compound & space group & case & experiment & method & remark & result \\
\hline
C6Mn2N6Ru & P-31m & - & - & mTASK & - & largest local magnetic moment (spin contribution) 4.608 Bohr magnetons \\
CrO & P42/mmc & (001) biaxial strain, ε = -0.8% & - & SCAN0 & - & largest local magnetic moment (spin contribution) 3.498 Bohr magnetons \\
C2H8MnN2O4Te2 & P21/c & at 8 GPa & - & r²SCAN+rVV10 & - & largest local magnetic moment (spin contribution) 4.225 Bohr magnetons \\
RbCrSe2 & R-3m & spins up-down-up-down & - & DFT-LDA & - & largest local magnetic moment (spin contribution) 2.855 Bohr magnetons; magnetic energy difference ΔE vs. the FM-start calculation 73.71 meV per Cr atom \\
NpIn3 & Pm-3m & - & ordered moment = 1.5 μB (for Np, 4 K, Mössbauer spectroscopy) & optPBE-vdW & - & largest local magnetic moment (spin contribution) 4.068 Bohr magnetons \\
C14H10Cl4FeO2S7 & P-1 & - & - & rev-vdW-DF2+U & - & largest local magnetic moment (spin contribution) 4.044 Bohr magnetons \\
MnPb4Se2Te3 & I4mm & (001) biaxial strain, ε = +2.4% & - & r2SCAN meta-GGA & not the ground state & largest local magnetic moment (spin contribution) 4.591 Bohr magnetons; E_strained − E_unstrained 11.94 meV per atom; mean biaxial stress (tension positive) 2.396 GPa \\
KYNiCl6 & P312 & - & - & r²SCANh & - & largest local magnetic moment (spin contribution) 1.640 Bohr magnetons \\
NiO3Ti & R32 & 75% unlike-species pairs, R32 ordering & NiO3Ti (R-3): ordered moment = 2.3 μB (for Ni, neutron diffraction) & mTASK & - & largest local magnetic moment (spin contribution) 1.712 Bohr magnetons \\
La2NiGaO6 & C2/m & spins alternating (110) planes & - & r2SCAN meta-GGA & - & largest local magnetic moment (spin contribution) 0.886 Bohr magnetons; total energy relative to the FM-initialised calculation 8.83 meV per Ni atom \\
RbUO3 & Pm-3m & - & ordered moment = 0.2 μB (for U, low-temperature neutron powder diffraction) & LDA+U & - & largest local magnetic moment (spin contribution) 1.070 Bohr magnetons \\
AuFeFBr3 & P1 & - & - & r²SCAN+D3(BJ) & - & largest local magnetic moment (spin contribution) 3.877 Bohr magnetons \\
O7Ti2V2 & Fd-3m & - & - & PBEsol+SOC & - & largest local magnetic moment (spin contribution) 1.909 Bohr magnetons; magnitude of the largest atomic orbital magnetic moment 0.051 Bohr magnetons \\
CoF4Ge & C2/c & at 3 GPa & - & BEEF-vdW & - & largest local magnetic moment (spin contribution) 2.685 Bohr magnetons \\
melilite-type Ba2CuGe2O7 & - & - & - & WC & doubtful: the run may have ended in a false, metastable or unconverged electronic or spin state & largest local magnetic moment (spin contribution) 0.001 Bohr magnetons \\
Ca2IrO6Zn & C2/m & - & - & r2SCAN meta-GGA & - & largest local magnetic moment (spin contribution) 1.602 Bohr magnetons \\